First-principles data

According to DFT-PBE, trigonal AlGaInSb3 in P3m1, No. 156 has an E_form of -0.13 eV/atom.

According to revPBE, cubic Al2PAs in F-43m, No. 216 (remark: doubtful: it includes the strain energy of another functional's geometry) has an E_form of -0.55 eV/atom.

At the PET-OMat-S (machine-learned potential) level, rhombohedral ZnY2P2Br2 in R3m, No. 160 shows an E_form of -1.19 eV/atom.

According to DFT-PBEsol, rock-salt LaSe in Fm-3m has an E_form of -1.98 eV/atom. When it is measured, the formation enthalpy is -398.5 kJ/mol (298.15 K, derived from measured atomisation enthalpy, Knudsen effusion mass spectrometry).

At the DFT (LDA) level, Sr2BiNbO6 in I4/m (remark: doubtful: it includes the strain energy of another functional's geometry) shows an E_form of -2.88 eV/atom.

At the PET-OMAD-S (machine-learned potential) level, W2AlN3 in P3m1 shows an E_form of -0.59 eV/atom.

According to DFT (LDA), Ni2TeCS2 in P21 (remark: doubtful: it includes the strain energy of another functional's geometry) has an E_form of 0.18 eV/atom.

At the DFT-r2SCAN level, anatase titanium dioxide shows an E_form of -3.34 eV/atom. Experimentally, it has a formation enthalpy of -938.7 kJ/mol, or -3.243 eV/atom (298 K, NIST-JANAF thermochemical tables).

At the DFT (LDA) level, rhombohedral GaIn3As2P2 in R3m, No. 160 shows an E_form of -0.21 eV/atom.

At the DFT (LDA) level, ZnGeN2 in R3m shows an E_form of -0.31 eV/atom.

According to DFT-PBEsol, PbCaTi2O6 in R3m has an E_form of -2.80 eV/atom.

At the rSCAN level, ZrSi3Ge4 in P3m1 (remark: doubtful: it includes the strain energy of another functional's geometry) shows an E_form of 0.13 eV/atom.